Computed values

Task: estimate the PBEsol result for Na2O [P42/mnm].
Answer: volume 16.5 Å³ per atom
As measured, Na2O (Fm-3m) has a volume of 14.25 Å³/atom (diffraction).